Computed values

Crystal & Space group & Functional & Atomic volume [Å³/atom] & experiment \\
\hline
barylite-2O BaBe$_2$O$_7$Si$_2$ & - & r²SCAN & 11 & volume 11.20 Å³/atom (diffraction) \\
AsSb$_4$Th$_5$ & R$\bar{3}$m, No. 166 & r2SCAN+rVV10 & 31 & - \\
CoLa$_3$Si$_3$ & C2/m, No. 12 & r²SCAN & 23 & - \\
C$_5$H$_6$ClN$_3$ & P2$_1$/c, No. 14 & r2SCAN+rVV10 & 10 & volume 10.27 Å³/atom (293 K, diffraction) \\
CaCl$_8$CsFe$_2$ & C2/m, No. 12 & r2SCAN+U+rVV10 & 30 & - \\
Au$_2$GeTe$_3$ & Imm2, No. 44 & r2SCAN+rVV10 & 30 & - \\
tetragonal B₄NiSm & I4/mmm & r²SCAN & 10 & - \\
KTiI3 & P1 & r2SCAN+U+rVV10 & 38 & - \\
BaI$_6$Zr & C2/m, No. 12 & r2SCAN+rVV10 & 44 & - \\
Br$_4$HIr & C2/c, No. 15 & r2SCAN+rVV10 & 27 & - \\
Fe$_6$P$_4$Sc & P$\bar{6}$m2, No. 187 & r²SCAN & 12 & - \\
LuCoSn & Pnma & r²SCAN & 20 & - \\
NbPd$_{12}$Ti$_3$ & P4/mmm, No. 123 & r²SCAN & 15 & - \\
AgLa$_3$Zn$_8$ & R3m, No. 160 & r²SCAN & 20 & - \\
Co$_3$Pt$_{12}$Rh & P4/mmm, No. 123 & r²SCAN & 15 & - \\
CCr$_2$PrSi$_2$ & P4/mmm, No. 123 & r²SCAN & 15 & - \\
Si$_3$Sr$_3$Zn$_2$ & Cmcm, No. 63 & r²SCAN & 25 & - \\
CaPt$_2$Si & P6$_2$22, No. 180 & r²SCAN & 19 & - \\
Cl$_4$NpO$_2$Tl$_2$ & C2/m, No. 12 & r2SCAN+rVV10 & 24 & - \\
Cl$_6$K$_3$Sc & R$\bar{3}$, No. 148 & r2SCAN+rVV10 & 31 & - \\
cotunnite-type BaI$_2$ & - & r2SCAN+rVV10 & 42 & volume 42.18 Å³/atom (diffraction) \\
Cs$_4$F$_{12}$Pb$_3$Sr & Im$\bar{3}$m, No. 229 & r²SCAN & 22 & - \\
PdPt$_6$Zn$_5$ & Immm, No. 71 & r²SCAN & 14 & - \\
AlGa$_{12}$Y$_2$ & P4/nbm, No. 125 & r²SCAN & 19 & - \\